rock-salt LaN [Fm-3m], at 9 GPa by MACE-MPA-0 (machine-learned potential) → cell volume per atom 17.5 Å³/atom; vs experiment: LaN (Fm-3m) at ambient pressure: volume 18.50 Å³/atom (diffraction)
TiSnS2Se2 [C2/m] by r2SCAN → density of states N(E) averaged over approximately EF ± 0.2 eV 0.184 states/eV per atom
Ti2V2C3 [R3m] by r2SCAN → lattice constant a 3.010 angstrom, c 28.48 angstrom, mass per unit volume 5.209 g/cm^3, ⟨dNN⟩ 2.052 angstrom, shortest Ti–neighbor distance in the first coordination shell 2.068 angstrom, maximum first-shell bond length around titanium 2.246 angstrom
Y2V2O7 [Fd-3m] by PBEsol+DMFT → long-time d-shell moment in the paramagnet (maximum over sites) 0.978 Bohr magnetons, instantaneous d-shell moment (maximum over sites) 1.519 Bohr magnetons